DFT results

| formula | symmetry | functional | V/N [A^3/atom] | measured |
|---|---|---|---|---|
| monoclinic cesium rubidium tin sulfide CsRbSnS3 | C2/m | r²SCAN+rVV10 | 34 | - |
| triclinic yttrium tungsten nitride YWN2 | P-1 | r2SCAN | 12 | - |
| Sr2ScGaO5 | Ima2 | r²SCAN+rVV10 | 14 | - |
| 3C-GeC | - | r2SCAN | 12 | - |
| monoclinic yttrium technetium carbide Y2Tc2C3 | C2/m | r2SCAN | 14 | - |
| hexagonal technetium nitride Tc2N | P6_3/mmc | rev-vdW-DF2 | 11 | - |
| CdSiP2 chalcopyrite | - | r²SCAN+rVV10 | 21 | - |
| hexagonal thallium niobium sulfide TlNbS2 | P-6m2 | r2SCAN | 21 | - |
| monoclinic tantalum sulfide Ta7S12 | C2/m | r²SCAN+rVV10 | 19 | - |
| tetragonal praseodymium palladium phosphide Pr2Pd4P3 | I-4m2 | r2SCAN | 19 | - |
| monazite-type BiPO4 | P2_1/c | r²SCAN+rVV10 | 12 | BiPO4 (P21/m): volume 13.44 Å³/atom (diffraction) |
| hexagonal TbPtIn intermetallic | P-62m | r2SCAN | 22 | - |
| hexagonal yttrium nickel phosphide Y2NiP2 | P6_3/mmc | r2SCAN | 19 | - |
| tetragonal lanthanum tin oxide La2SnO | P4/nmm | r2SCAN | 27 | - |
| Ta3N5 | Cmcm | HSE06+D3 | 12 | volume 12.82 Å³/atom (diffraction) |
| orthorhombic Ba1 La1 Na1 O6 W1 | Pnnn | r2SCAN | 15 | - |
| trirutile-type Li2GeF6 | - | r²SCAN0 | 10 | Li2GeF6 (P321): volume 10.48 Å³/atom (diffraction) |
| triclinic bismuth indium tantalum oxide BiInTa2O8 | P-1 | r²SCAN+rVV10 | 13 | - |
| monoclinic Ag1 O5 Sb1 Si1 | C2/c | r²SCAN0 | 12 | - |
| cubic Co2ZrAl intermetallic | Fm-3m | r2SCAN | 14 | - |
| V2GaN MAX phase | - | r2SCAN | 12 | - |
| orthorhombic Nb1 O6 Rb1 Te1 | Imma | r2SCAN | 15 | - |
| monoclinic strontium gallium arsenide Sr3Ga2As4 | C2/c | r²SCAN+rVV10 | 27 | - |
| HfNiGa | P-62m | r2SCAN | 15 | - |
| zincblende CdSe | - | r2SCAN | 29 | CdSe (P63mc): volume 28.05 Å³/atom (diffraction) |
| orthorhombic terbium rhodium oxide TbRhO3 | Pnma | r²SCAN+rVV10 | 11 | volume 11.51 Å³/atom (294 K, diffraction) |
| monoclinic ordered Hf0.5Zr0.5Se0.5S2.5 | Pm | rev-vdW-DF2 | 21 | - |
| K2Pd3Se4 | Fddd | r²SCAN+rVV10 | 25 | - |
| tetragonal MgTiIn2 intermetallic | P4/mmm | r2SCAN | 20 | - |
| monoclinic cadmium tin niobium oxide CdSn3Nb2O9 | Cm | r2SCAN | 15 | - |
| monoclinic Bi2 O9 Se3 | P2_1/c | r2SCAN | 16 | volume 15.25 Å³/atom (293 K, diffraction) |
| AgScSe2 | P-3m1 | r2SCAN | 22 | - |